Calculations on B2GeO6Pb in R-3 with DFT-r2SCAN yield a volume of 11.0 Å³ per atom.

With r2SCAN+rVV10, we obtain for Ni6InTe2 in Cmcm a mass density of 8.92 g/cm3, a cohesive energy of 4.24 eV per atom and a density of states at the Fermi energy of 0.556 per eV per atom.

Calculations on as-grown Si:Ga (Ga concentration 10^19.3 cm⁻³, growth at 950 °C) with HSE (25% exact exchange in Si, 33% in Ge) defect energies with mass action (remark: an upper limit) yield a common logarithm of the compensating charge per cubic centimetre of 12.

With DFT-HSE06, we obtain for CuBeSeI in P-4m2 a theoretical energy band gap of 2.53 eV.

With DFT-r2SCAN, we obtain for the cesium magnesium fluoride Cs3Mg2F7 in I4/mmm an E_f of -3.40 eV per atom.

With r2SCAN+rVV10, we obtain for KHF2 in Pnnm a volume of 15.7 Å³ per atom. Measurements on KHF2 (I4/mcm) find a volume of 13.68 Å³/atom (diffraction).

Calculations on neptunium diselenide in P4/nmm with DFT-r2SCAN yield an E_f of -1.67 eV per atom.

Calculations on AsSe2Tl in P2_1 with DFT-HSE06 yield a theoretical smallest direct band-gap energy E_g,dir of 1.82 eV.

With DFT-r2SCAN, we obtain for the thulium nickel silicide TmNi2Si2 in I4/mmm a mass density of 7.90 g/cm3, a signed distance to the hull of all other phases (positive above) of -57 meV/atom and a density of states at the Fermi energy of 0.59 per eV per atom.

With r2SCAN+rVV10, we obtain for the calcium lead bismuth oxide Ca3Pb2Bi2O12 in P-31c a total magnetic moment per atom of 0.00 Bohr magnetons per atom.

Calculations on sodium yttrium oxide in R-3m with DFT-r2SCAN yield a mass density of 4.34 g/cm3, a signed distance to the hull of all other phases (positive above) of 10 meV/atom and a cohesive energy of 5.76 eV per atom.

Calculations on GaSb, doped with 10^18.35 cm⁻³ Be, grown at 400 °C with anion share 1 and 10^−1 bar of hydrogen, annealed at 400 °C with VASP (PBEsol) yield a log10 of the hole concentration in cm⁻³ of 18.63, an acceptor ionization energy E_A of 0.0100 eV and a μ − μ_sat of -0.566 eV.

With DFT-r2SCAN, we obtain for Sc3Mg2Hf2Al13 intermetallic in P4mm a volume of 17.5 Å³ per atom.

With r2SCAN+rVV10, we obtain for Ba2CdCl2F4 in Ccce an E_f of -3.25 eV per atom.

With DFT-r2SCAN, we obtain for Li2TeO4 in P2 a theoretical energy band gap of 3.23 eV.

Calculations on BiO6PbSb in P312 with DFT-HSE06 yield a theoretical energy band gap of 2.51 eV.

Calculations on CeLa2O4S in R-3m with PBEsol, quasi-harmonic to first order yield a mean linear thermal expansivity at 300 K calculated with the PBEsol functional of 10.4 ppm/°C, a mean linear CTE (300–1000 K, PBEsol) of 11.3 ppm/°C and a mode-averaged Grüneisen parameter at 300 K calculated with the PBEsol functional of 1.84.

With DFT-r2SCAN, we obtain for double perovskite Ca2O6TeZn a volume of 11.8 Å³ per atom.

With DFT-r2SCAN, we obtain for the calcium gallium protactinium oxide Ca2GaPaO6 in P2_1/c a B_0 of 153 GPa.

Calculations on a (105) slab of barium zinc bismuth antimonide BaZnBiSb in I4/mmm with r2SCAN+rVV10 yield a surface energy of 0.58 J/m^2.

Calculations on the lithium yttrium bromide LiY3Br2 in P-3m1 with DFT-r2SCAN yield a volume of 26.8 Å³ per atom.

With DFT-r2SCAN, we obtain for UOTe in P4/nmm a largest atomic magnetic moment of 1.79 Bohr magnetons, a magnetization of 0.38 T and an abs((N_↑ − N_↓)/(N_↑ + N_↓)) at E_F of 65 %. Experiment gives it an ordered moment of 2 μB (PbFCl type, for U).

With DFT-r2SCAN, we obtain for AsInO6Ti in P-1 an E_f of -2.10 eV per atom.

With r2SCAN+rVV10, we obtain for the zirconium vanadium selenide ZrVSe in I4/mmm an E_f of -0.80 eV per atom.